Simulation summary

crystal  space group  system  functional  result  experiment
In₄Ga₂AsP₂Sb₃  P1  -  PBEsol  calculated density 5.419 g/cm^3; mean nearest-neighbour distance 2.520 Å; a-axis length 6.082 Å; b-axis length 6.117 Å; lattice constant c 9.565 Å; mean nearest-neighbour (NN) distance of phosphorus for a coordination number of 4 2.503 Å  -
FeCoNi  I4mm  -  EAM (force field)  elastic stiffness constant C44 109.3 GPa; isotropic Poisson ratio (VRH) 0.338; longitudinal sound velocity vl (polycrystalline) 5.181 km s⁻¹; transverse sound velocity vt of the polycrystalline aggregate 2.561 km s⁻¹; ΘD (elastic) 382.5 K  FeCoNi (alloy, Fm-3m): Poisson's ratio = 0.34 (isotropic average from single-crystal sound velocities)
SnSi2CGe2  Cm  (010) surface, 3.7 Å film  PBE  surface energy γ 0.58 J/m2  -
PdSeS (100) surface  Pca2₁  11.4 Å thick film  PET-MAD-S 1.6 (machine-learned potential)  surface energy γ 0.75 J/m2  -